{"compound": "fcc copper", "system": "Hf_Cu, 1 in every 27 substituted", "method": "SevenNet-l3i5 (machine-learned potential)", "substitutional energy [eV]": 0.28}
{"compound": "Sn2GeSe6", "space_group": "No. 12", "method": "r2SCAN+D3(BJ)", "remark": "doubtful: it includes the strain energy of another functional's geometry", "formation energy [eV/atom]": -0.34}
{"compound": "bronze-phase titanium(IV) oxide(100) slab", "system": "slab thickness = 17.3 Å", "observed": "TiO2 (TiO2 (B), C2/m): band gap 3.0 eV (n-type)", "method": "r2SCAN meta-GGA", "theoretical bandgap [eV]": 3.17}
{"compound": "trigonal lithium metaniobate", "observed": "formation enthalpy -1338 kJ/mol", "method": "DFT (PBE)", "remark": "doubtful: it includes the strain energy of another functional's geometry", "formation energy [eV/atom]": -2.62}
{"compound": "VCoNiSi3", "space_group": "No. 160", "method": "MACE-MPA-0 (machine-learned potential)", "bulk modulus K [GPa]": 157}
{"compound": "EuGe2-type calcium disilicide", "observed": "a = 3.85, c = 5.2 Å (diffraction); CaSi2 (R-3m): density 2.5 g/cm³ (298 K)", "method": "DFT (PBE)", "cell length a [angstrom]": 3.890, "lattice parameter c [angstrom]": 4.927, "crystallographic density D_x [g cm⁻³]": 2.476, "mean nearest-neighbour (NN) spacing [angstrom]": 2.612, "closest atom–atom distance [angstrom]": 2.401}
{"compound": "LaCuOS", "space_group": "P4/nmm", "system": "(100) surface, 7.9 Å film", "method": "HSE06 hybrid DFT", "E_vac − E_CBM [eV]": 1.84}
{"compound": "VNiF(11-20) slab", "space_group": "No. 160", "system": "slab thickness = 6.6 Å", "method": "DFT (PBE)", "surface formation energy [J/m²]": 1.24}